Calculated properties

PtInAl [F-43m], (001)-plane biaxial strain: +2.4% | LDA | theoretical E_g 0.00 eV
MgGeN2 [P3m1], (0001)-plane biaxial strain: +1.6% | GGA-PBE (remark: doubtful: the gap is so narrow that the bands may be crossed or inverted) | theoretical E_g 0.09 eV; vs measured: MgGeN2 (Pna21): band gap 4.28 eV (film, optical transmittance)
vacancy-ordered double perovskite Cs2PbCl6 [Fm-3m], uniaxial strain ∥ [111]: +0.75% | GGA-PBE | theoretical E_g 1.41 eV
TiIrO4 [I-4m2], uniaxial strain ∥ [110]: -1% | SCAN | theoretical E_g 0.00 eV
α-quartz SiO2 | LDA | theoretical E_g 5.62 eV; vs measured: band gap 9.0 eV (quartz, approximate)
zinc-blende SiGe [F-43m], at 2 GPa | GW (G0W0@PBEsol) | theoretical E_g 0.94 eV; vs measured: Si0.5Ge0.5 (alloy, amorphous): optical gap 1.43 eV (film, hydrogenated a-Si,Ge:H, about 50 at.% Ge, magnetron sputtered, Tauc plot)
ordered RuGe0.25Si0.75 [R3], uniaxial strain ∥ [0001]: +2.4% | GGA-PBEsol (remark: doubtful: the gap is so narrow that the bands may be crossed or inverted) | theoretical E_g 0.13 eV
VNbCB [R3m], uniaxial strain ∥ [0001]: +1% | PW91 | theoretical E_g 0.00 eV
CoWP [Pnma], uniaxial strain ∥ [010]: -0.5% | GGA-PBEsol | theoretical E_g 0.00 eV
RuCoNiSi6 [P3m1], uniaxial strain ∥ [1-100]: +1% | GGA-PBE | theoretical E_g 0.00 eV
ordered Ge0.5Sn0.5Se2, two-dimensional structure | HSE | theoretical E_g 0.90 eV
LaLuAl2O6 [R32] | HSE06@PBE | theoretical E_g 7.19 eV
ordered K0.5Na0.5F [R-3m], sheared by +4.5% between the [11-20] and [0001] axes | HSE06@PBE | theoretical E_g 8.34 eV
GeC3O8 [C2] | HSE | theoretical E_g 6.36 eV
YAlSe3 [Imma] | PW91 | theoretical E_g 0.63 eV
Be4I5Br3 [P1], at 1.5 GPa | LDA | theoretical E_g 4.25 eV
Ti3PtSi4 [Pm] | RPBE | theoretical E_g 0.00 eV
Ba2CaWO6 [I4/m], (110)-plane biaxial strain: -1.2% | HSE06@PBE | theoretical E_g 4.73 eV; vs measured: unstrained Ba2CaWO6 (I4/m): optical gap 3.6 eV (at room temperature, from the onset of optical absorption)
CsLaSb2O7 [P4/mmm] | HSE06@PBE | theoretical E_g 1.80 eV
Mo4SSe5Te2 [Pm] | HSE | theoretical E_g 0.94 eV
ordered PbZr0.5Ti0.5O3 [P4mm] | HSE | theoretical E_g 3.00 eV
CoRuSi2 [Pmm2], at the lattice parameters of CoNiSi2 | GGA-PBEsol | theoretical E_g 0.00 eV
PtCu3 [Pm-3m] | LDA+SOC | theoretical E_g 0.00 eV; vs measured: band gap 0 eV (ordered L1_2, metallic, no gap)
TaMo3Se8 [P-6m2] | GGA-PBE | theoretical E_g 0.00 eV